Calculations on MnPtP in P-62m with DFT (PBE) yield an average DOS within approximately ±0.2 eV of the Fermi level of 0.670 states/eV per atom, a spin polarization ratio near the Fermi energy of -10.68 % and a largest single-site spin moment (m$_{max}$) of 3.176 μB.
Calculations on stannite silver zinc tin sulfide (+1.5% biaxial strain parallel to (110), zero out-of-plane strain) with DFT (PBEsol) yield a mean nearest-neighbour distance of 2.415 Å, a d$_{min}$(Zn–first shell) of 2.361 Å and a maximum first-shell Zn–neighbour separation r$_{max}$ of 2.373 Å.
With SevenNet-l3i5 (machine-learned potential), we obtain for KLiNbCl6 in F-43m a volume per atom of 27 Å3/atom.
With vdW-DF, we obtain for HfZrTi2O8 in C222 a volume per atom of 13 Å3/atom.
With BLYP, we obtain for TaTi$_{2}$RuO$_{8}$ in Pmmm, No. 47 a net magnetic moment μ of 0.1 Bohr magnetons per atom.
Calculations on Ge$_{2}$SiN$_{4}$ in Cc, No. 9 (biaxial ε$_{∥}$ = -1%, (001) plane) with DFT (PBEsol) yield a lattice parameter a of 6.687 Å, a lattice parameter b of 9.392 Å, a c of 5.816 Å, a volumetric mass density of 5.091 g/cc, a mean nearest-neighbour distance of 1.782 Å and a d$_{min}$(Si–first shell) of 1.740 Å.
With DFT (LDA), we obtain for InGa$_{3}$N$_{4}$ in P3m1, No. 156 (uniaxial [0001] strain of -1.6%) a calculated E$_{gap}$ of 0.5 eV. As measured, In0.25Ga0.75N (alloy, wurtzite, P63mc) has a band gap of 2.71 eV (film, spectroscopic ellipsometry).
Calculations on Sc2In3GaN6 in Cm (+2.4% biaxial strain in the (001) plane, other dimensions held) with DFT (PBEsol) yield a calculated E$_{gap}$ of 0.8 eV.
With DFT (PBEsol), we obtain for FeSn$_{2}$ (iron distannide) in Fmmm, No. 69 (remark: doubtful: it includes the strain energy of another functional's geometry) a ΔE$_{f}$ of -0.1 eV per atom.
Calculations on Na$_{2}$PNO$_{6}$ in Pm, No. 6 with DFT (PBEsol) yield an electron band mass of 1.01 m₀.
With PW91, we obtain for IrNi7Si8 in Cm (at 4 GPa) a calculated E$_{gap}$ of 0.0 eV.
With DFT (r2SCAN), we obtain for Nb$_{3}$AlC$_{2}$ in P6$_{3}$/mmc, No. 194 (biaxial ε$_{∥}$ = -1%, (0001) plane) a relative change in the (0001) interplanar spacing of 0.766 %.
With CHGNet 0.3.0 (machine-learned potential), we obtain for CdZnS$_{2}$ in P3m1, No. 156 a volume per atom of 23 Å3/atom.
With hybrid DFT (HSE06), we obtain for tetragonal lead titanate (biaxial ε$_{∥}$ = +1.2%, (100) plane) a calculated E$_{gap}$ of 2.9 eV.
Calculations on HfWO$_{5}$ in Pm, No. 6 (biaxial ε$_{∥}$ = -1.5%, (100) plane) with SevenNet-0 (machine-learned potential) yield a strain energy of 3.480 meV atom⁻¹ and a mean in-plane normal stress in the tension-positive convention of -2.882 GPa.
With DFT (PBE), we obtain for bcc gold a volume per atom of 18 Å3/atom. Experimentally, Au (Fm-3m) has a volume of 16.88 Å³/atom (293 K, diffraction).
With DFT (PBE), we obtain for ScNbS4 in I-4m2 (at 3 GPa) a volume per atom of 21 Å3/atom.
Calculations on InGaN$_{2}$ in P3m1, No. 156 (biaxial ε$_{∥}$ = -1.5%, (11-20) plane) with DFT (r2SCAN) yield a hole effective mass (harmonic mean over directions) of 0.263 m₀, a strain energy of 5.525 meV atom⁻¹ and a mean in-plane normal stress in the tension-positive convention of -4.510 GPa.
With DFT (r2SCAN), we obtain for BaSrTi2O6 in P4/mmm (+2.4% uniaxial strain along [100]) an electron band mass of 0.63 m₀.
Calculations on Cs$_{2}$SnBr$_{3}$I$_{3}$ in R3m, No. 160 (biaxial ε$_{∥}$ = -1%, (11-20) plane) with GLLB-SC yield a calculated E$_{gap}$ of 1.5 eV. When unstrained Cs2SnBr3I3 (cubic, Fm-3m) is measured, the band gap is 1.43 eV.
With DFT (PBEsol), we obtain for LiNa2CuS2 in P-6m2 an elastic stiffness constant C$_{33}$ of 41.92 GPa and an elastic stiffness constant C$_{44}$ of 20.03 GPa.
Calculations on CaF2-type cobalt disilicide (+2% biaxial strain parallel to (001), zero out-of-plane strain) with DFT (PBEsol) yield an average DOS within approximately ±0.2 eV of the Fermi level of 0.358 states/eV per atom, an average Fermi velocity of 7.245 10⁵ m/s, a strain energy of 12.42 meV atom⁻¹ and a mean in-plane normal stress in the tension-positive convention of 7.670 GPa.
Calculations on KLaHfFeO$_{6}$ in F-43m, No. 216 with MACE-MPA-0 (machine-learned potential) yield a volume per atom of 13 Å3/atom.
With EAM (force field), we obtain for CuNiAl3 in P3m1 (remark: without LO-TO splitting) an ω$_{max}$(Γ) of 308 cm⁻¹.
With vdW-DF-C09, we obtain for SnGe in Imm2 (-0.5% biaxial strain in the (001) plane) an average DOS within approximately ±0.2 eV of the Fermi level of 0.053 states/eV per atom.
With DFT (LDA), we obtain for CdZn$_{3}$SSe$_{3}$ in R3m, No. 160 (remark: without LO-TO splitting) an ω$_{max}$(Γ) of 292 cm⁻¹.
Calculations on CdZn$_{5}$Se$_{3}$Te$_{3}$ in P3m1, No. 156 with DFT (PBEsol) (remark: without LO-TO splitting) yield an ω$_{max}$(Γ) of 229 cm⁻¹.
With DFT (PBEsol), we obtain for AgNbO$_{3}$ (silver niobate) in Cmcm, No. 63 (uniaxial [001] strain of -1%) a calculated smallest valence-to-conduction band gap at the same k-point of 0.865 eV. Experimentally, unstrained AgNbO3 (Pbcm) has a band gap of 2.8 eV (polycrystal, UV-vis absorption).
Calculations on Sc$_{2}$RuFeO$_{6}$ in R3, No. 146 with CHGNet 0.3.0 (machine-learned potential) yield a minimum optical phonon frequency ω$_{min}$ at the Γ point (imaginary modes negative) of 138.3 cm⁻¹.
Calculations on Ir5NiGe3Si3 in Imm2 with DFT (r2SCAN) yield an average DOS within approximately ±0.4 eV of the Fermi level of 0.346 states/eV per atom.
Calculations on CaSrHf$_{2}$O$_{6}$ in Amm2, No. 38 with DFT (PBE) (remark: doubtful) yield a hole effective mass (harmonic mean over directions) of 1.836 m₀.
With RPBE, we obtain for TaV$_{2}$WO$_{8}$ in Cmm2, No. 35 (using the TaNb$_{2}$WO$_{8}$ cell parameters) a net magnetic moment μ of 0.3 Bohr magnetons per atom.